Formula & Symmetry & System & Method & Remark & Result & measured \\
\hline
GdFe2CoGe2 & P6/mmm & - & PBE+U & - & calculated gap between occupied and unoccupied bands at the sampled k-points (may overestimate the band gap, reported as 0 below 0.1 eV) 0.00 eV & - \\
perovskite RbMnF3 & Pm-3m & - & DFT-LDA & - & magnetic moment per atom 0.0 μB/atom & - \\
GaIn$_{5}$N$_{6}$ & #156 & (11-20) in-plane biaxial strain of +3%, no out-of-plane cell relaxation & GFN1-xTB (tight binding) & - & strain-induced change in total energy 16.16 meV per atom; average of the two in-plane principal stresses (tension taken as positive) 4.885 GPa & - \\
InSc$_{3}$Al$_{2}$N$_{6}$ & #156 & at the lattice parameters of InGa$_{3}$Al$_{2}$N$_{6}$ & GGA-PBE & - & effective mass of electrons 0.42 m_e & - \\
CoAgCu & #156 & - & r²SCAN & not the ground state; doubtful: it includes the strain energy of another functional's geometry & E$_{form}$ 0.3 eV atom⁻¹ & - \\
HfSnO$_{4}$ & #65 & (100) in-plane biaxial strain of +1.6%, no out-of-plane cell relaxation & GGA-PBE & - & effective mass of electrons 0.31 m_e & - \\
TiAs (titanium arsenide) & #225 & - & r²SCAN & - & N(E) within ~0.2 eV of E$_{F}$ 0.765 states/eV per atom; mean Fermi speed 4.513 10⁵ m/s & - \\
ordered Ba$_{0.5}$Sr$_{0.5}$HfO$_{3}$ & #225 & - & GGA-PBEsol & doubtful: it includes the strain energy of another functional's geometry & E$_{form}$ -3.5 eV atom⁻¹ & - \\
ordered CsTlBr$_{1.5}$Cl$_{1.5}$ & #42 & uniaxial [010] strain of +1.6%, laterally clamped & GGA-PBEsol & - & strain-induced change in total energy 0.862 meV per atom; axial stress under uniaxial loading (tensile positive) 0.546 GPa & - \\
ordered BaZr$_{0.5}$Ti$_{0.5}$O$_{3}$ & #225 & -1% uniaxial deformation along [110] & DFT-LDA & - & effective mass of electrons 0.56 m_e & - \\
Zr$_{2}$HfO$_{6}$ & #139 & under 6 GPa pressure & HSE06@PBE & - & calculated band gap 5.5 eV & - \\
WReO$_{6}$ & - & 2D slab & DFT-LDA & doubtful & electron work function 6.2 eV & - \\
WO$_{3}$ (tungsten(VI) oxide) & #221 & +1% (001) biaxial strain & PBE0@PBE & - & calculated band gap 2.7 eV & unstrained WO3 (monoclinic): band gap 2.6 eV (approximate value) \\
wurtzite aluminum antimonide & - & - & PET-OMat-S (machine-learned potential) & - & volume per atom 30 Å³ per atom & AlSb (F-43m): volume 28.86 Å³/atom (diffraction) \\
Fe$_{2}$Co & #69 & +0.75% (010) biaxial strain & PET-OMat-S (machine-learned potential) & - & strain-induced change in total energy 1.322 meV per atom; average of the two in-plane principal stresses (tension taken as positive) 2.401 GPa & - \\
CoNiSi2 & P21 & - & DFT-LDA & - & calculated band gap 0.0 eV & - \\